formula	symmetry	case	method	remark	result	experimental value
WMoNi₂	Pmm2, No. 25	under biaxial strain of -0.8% in the (100) plane	DFT (PBEsol)	-	average volume per atom 12.7 Å^3/atom	-
SrNiSe₂O₆	C2/c, No. 15	-	PBE+U	-	E_form -1.76 eV/atom	-
Pb₂SSe	-	2D slab, biaxial in-plane strain ε = +2%	HSE06@PBE	-	theoretical band gap 1.86 eV	-
SiSnGe2O8	Cmmm	-	SevenNet-0 (machine-learned potential)	-	shear modulus (VRH average) 114.8 GPa; VRH-averaged elastic modulus E 289.6 GPa; Hill-averaged Poisson ratio 0.262; polycrystalline longitudinal sound velocity 7.813 km s⁻¹; vt (polycrystal) 4.440 km s⁻¹; elastic-constant Debye temperature TD 682.5 K	-
rock-salt CaS	Fm-3m	at 0.5 GPa	DFT (PBE)	-	theoretical band gap 2.36 eV	CaS (Fm-3m) at ambient pressure: band gap = 4.4 eV (indirect)
B1 scandium nitride	-	under biaxial strain of -1.5% in the (001) plane	DFT (PBE)	without LO-TO splitting	maximum zone-center phonon frequency (no LO-TO splitting) 328 cm-1	ScN (Fm-3m): highest zone-centre phonon = 340.7 cm⁻¹ (film, spectroscopic ellipsometry)
Nb2S3Se	P-3m1	-	PBE+D3(BJ)	doubtful	mean density of states in a window of roughly ±0.4 eV centred on EF 0.689 states/eV per atom	-
WC-type vanadium nitride	P6̄m2, No. 187	-	DFT (PBEsol)	-	⟨vF⟩ 2.613 10⁵ m/s	-
LiSr₂Fe₃O₆	Fmmm, No. 69	-	r2SCAN meta-GGA	-	max. atomic spin moment ms 3.390 Bohr magnetons	-
TiSn3S4Se4	C2/m	+3% biaxial strain in the (010) plane, other dimensions held	r2SCAN meta-GGA	-	avg. NN distance rNN 2.581 Å; smallest first-neighbour distance of sulfur 2.473 Å; longest S–neighbour distance in the first coordination sphere 2.623 Å	-
WReS₂Se₂	P3m1, No. 156	-	PBE+D3(BJ)	-	crystal density 8.997 g cm⁻³; avg. NN distance rNN 2.441 Å; cell length a 3.185 Å; c 12.44 Å; ⟨d⟩ from the Re site to its 6 NNs 2.469 Å	-
Mo₂S₃Te	P3m1, No. 156	-	rVV10	-	E_form -0.72 eV/atom	-
CrRuCN	R3m, No. 160	-	SevenNet-0 (machine-learned potential)	doubtful: it relaxed to a cell whose proportions differ from the given one's by over 8%	lowest zone-center optical phonon frequency (negative if imaginary) 65.28 cm-1	-
Li2HfMoO6	R3	-1% uniaxial strain along [0001]	PET-OMat-S (machine-learned potential)	-	average volume per atom 10.8 Å^3/atom	-
sodium zinc antimonide	P4/nmm, No. 129	-	DFT-LDA	-	mean density of states in a window of roughly ±0.2 eV centred on EF 0.104 states/eV per atom	-
wurtzite gallium antimonide	-	-	PBE+D3(BJ)	without LO-TO splitting	maximum zone-center phonon frequency (no LO-TO splitting) 225 cm-1	GaSb (F-43m): highest zone-centre phonon = 226 cm⁻¹ (by Raman scattering, on a bulk sample)
cesium lithium chromate	F4̄3m, No. 216	-	r2SCAN meta-GGA	-	bulk modulus 39 GPa	-
lead orthosilicate	I4/mmm, No. 139	-	DFT (PBE)	doubtful: the cell is unstable against strain in DFT	elastic stiffness coefficient c11 159.4 GPa; elastic stiffness coefficient c12 85.70 GPa; elastic stiffness coefficient c13 41.03 GPa; elastic stiffness coefficient c33 53.34 GPa; elastic stiffness coefficient c44 -6.46 GPa	-
In3Ga2As5	R3m	+0.8% biaxial strain in the (11-20) plane	DFT (PBEsol)	-	strain-induced change in total energy 1.117 meV per atom; mean biaxial stress (tension positive) 0.907 GPa	-
β-tridymite silica	-	[0001]–[11̄00] shear strain: +1.5%	DFT (PBE)	-	avg. NN distance rNN 1.615 Å; smallest first-neighbour distance of silicon 1.614 Å; longest Si–neighbour distance in the first coordination sphere 1.619 Å	-
MoTi₃NbN₅	I4mm, No. 107	-	LAK	-	mean density of states in a window of roughly ±0.2 eV centred on EF 0.499 states/eV per atom	-
Pb3Si5	Pmm2	+1% uniaxial strain along [100], other dimensions held	DFT (PBEsol)	-	theoretical band gap 0.00 eV	-
γ-indium monoselenide	R3m, No. 160	-	HSE06@PBE	-	theoretical band gap 0.85 eV	band gap = 1.32 eV (rhombohedral, indirect)
Ba₂LaTi₃O₈	P4/mmm, No. 123	-	MACE-MPA-0 (machine-learned potential)	-	average volume per atom 13.7 Å^3/atom	-